Calculations on Ge3 Si2 Sn1 (Imm2) with PBEsol yield a min. optical phonon freq. at Γ (imag. as negative) of 62.81 cm^-1.
Measurements on WS2 (R3m) find an electron affinity of 3.62 eV (film, 1 layer, inverse photoemission with UPS). Calculations on a sheet of 2H-WS2 (P63/mmc) (1 layer) with rev-vdW-DF2 yield an electron affinity (EA) of 4.01 eV.
Calculations on Ga substituting for Sn in chalcopyrite CdSnAs2 (I-42d) (1 in 8) with r2SCAN yield a lattice parameter a of 6.096 Å, a lattice parameter c of 12.04 Å, a mean distance between the dopant and its 4 nearest neighbours of 2.473 Å and a relative change in volume per atom of -1.663 %.
Calculations on a nanosheet of Hf1 Se6 Zr2 (R-3) (3 ML) with r²SCAN+D3(BJ) yield an average nearest-neighbor distance of 2.673 Å, a thickness between the outermost atoms of 15.47 Å and a mean interlayer distance of 6.173 Å.
With PBEsol, we obtain for the (110) surface of MgZnO2 (P4/mmm) (17.0 Å film) an electron affinity (EA) of 3.21 eV.
With PBE, we obtain for the Al_{Ge} defect in Ag1 F6 Ge1 K1 (F-43m) (site fraction 1/4) a total spin magnetic moment of the cell of 1 Bohr magnetons and a maximum site-projected spin moment of 0.202 Bohr magnetons.
In experiments on bulk SiO2 (phase not stated), the band gap is 9.0 eV (300 K). With PBE, we obtain for the (10-10) surface of silicon(IV) oxide (R32) (thickness t = 9.3 Å) a computed energy band gap of 3.77 eV.
With r2SCAN, we obtain for the (100) surface of Na4MgTe2Cl2 (I4/mmm) (5.9 Å film) a surface energy of 0.12 J m-2.
With PET-OMAD-S (machine-learned potential), we obtain for Pd2SiGe (Pmc21) a volume per atom of 15.2 Å³/atom.
With PBEsol, we obtain for the (100) surface of Nb1 O4 Ti1 (Cmmm) (thickness t = 9.9 Å) a WF of 4.79 eV.
With LDA, we obtain for a nanosheet of Bi1 Cl1 Nb1 (P3m1) (thickness 1 layer) a WF of 4.10 eV.
Calculations on the (100) surface of VNbO4 (P-421m) (9.4 Å film) with RPBE yield a N(E) within ~0.2 eV of EF of 0.399 states/eV per atom, a spin polarisation in the vicinity of the Fermi level of 99.99 % and a maximum site-projected spin moment of 1.887 Bohr magnetons.
When Mo0.5W0.5Se2 (monolayer, P63/mmc) is measured, the optical gap is 1.57 eV (monolayer, 300 K, photoluminescence). Calculations on a sheet of WMoSe4 (Pmmn) (1 layer) with HSE06@PBE yield a computed energy band gap of 2.05 eV.
With r2SCAN, we obtain for the Ag_{Zn} defect (site 3 of 3) in Mg2 O5 Zn3 (Cm) (site fraction 1/9) a lattice parameter a of 5.615 Å, a unit-cell edge length b of 3.241 Å, a lattice parameter c of 13.38 Å, a mean distance between the dopant and its 4 nearest neighbours of 2.211 Å and a relative change in volume per atom of 1.879 %.
Calculations on Fe substituting for Co in CoNi2Si6 (Immm) (1 in 4) with PBEsol yield a ΔE_sub of 0.09 eV.
With PBEsol, we obtain for Pd2Ni3 (Immm) a lattice parameter a of 2.628 Å, a unit-cell edge length b of 3.511 Å, a lattice parameter c of 13.28 Å, a theoretical density of 10.54 g/cm³, an average nearest-neighbor distance of 2.466 Å and a shortest interatomic distance of 2.381 Å.
With LDA, we obtain for Hf1 S4 Se2 Sn2 (Cm) (remark: doubtful: it includes the strain energy of another functional's geometry) a formation enthalpy of -0.79 eV per atom.
Experiment gives bulk C (phase not stated) a band gap of 5.47 eV (300 K). With HSE06@PBE, we obtain for the (10-11) surface of hexagonal diamond (carbon) (8.7 Å layer with hydrogen surface passivation) a computed energy band gap of 3.15 eV.
Calculations on the (010) surface of Cd3SSeTe (Imm2) (6.6 Å film) with PBEsol yield an electron affinity (EA) of 4.23 eV.
With r2SCAN, we obtain for the (110) surface of PtCuO2 (Pmna) (6.6 Å film) (remark: doubtful: it includes the strain energy of another functional's geometry) a surface energy of 1.46 J m-2.
With PBE, we obtain for the V_{As}^{×} defect (site 7 of 7) in Al5 As7 Ga1 In1 (P1) (supercell of 28 atoms) a mean outward relaxation of the nearest neighbours around the defect of -0.162 Å and a largest displacement of a host atom of 0.515 Å.
With PBE+D3(BJ), we obtain for a sheet of MoSSe (P-3m1) (4 layers) an ionization potential (IP) of 4.47 eV.
With PBE+D3(BJ), we obtain for a neutral Cd vacancy in Cu2CdO4 (I41/amd) (28-atom cell) a total spin magnetic moment of the cell of 2 Bohr magnetons and a maximum site-projected spin moment of 0.335 Bohr magnetons.
With PBE, we obtain for the (11-20) surface of Li2BiNbO6 (R-3) (10.3 Å film) an ionization potential (IP) of 7.11 eV.
With r2SCAN, we obtain for Sn substituting for Mg in akimotoite (MgSiO3) (R-3) (1 in 14) a ΔE_sub of 7.22 eV.
Calculations on a nanosheet of Al2 S1 Se1 (P-3m1) (3 ML) with HSE06@PBE yield a computed minimum direct band gap of 3.247 eV.
Calculations on Mo2 Si6 Ti1 (C222) with LDA (remark: doubtful: it includes the strain energy of another functional's geometry) yield a formation enthalpy of -0.54 eV per atom.
With PET-OMat-S (machine-learned potential), we obtain for the (100) surface of In1 N3 Sc1 Y1 (Imm2) (thickness t = 10.0 Å) a surface energy of 1.97 J m-2.
Calculations on the (11-20) surface of CrMoCN (P3m1) (7.0 Å film) with PBE (remark: doubtful) yield a surface energy of 2.40 J m-2.
In the lab, Ge (Fd-3m) shows a volume of 22.63 Å³/atom (diffraction). With SevenNet-0 (machine-learned potential), we obtain for diamond-cubic Ge (Fd-3m) a volume per atom of 23.8 Å³/atom.
With PET-OMat-S (machine-learned potential), we obtain for the In_{Mo} defect in Mo1 Te4 W1 (P-6m2) (site fraction 1/4) (remark: doubtful: it includes the strain energy of another functional's geometry) a ΔE_sub of 2.54 eV.
Calculations on C10 Ge7 Si1 Sn2 (C2) with MACE-MPA-0 (machine-learned potential) yield a formation enthalpy of 0.40 eV per atom.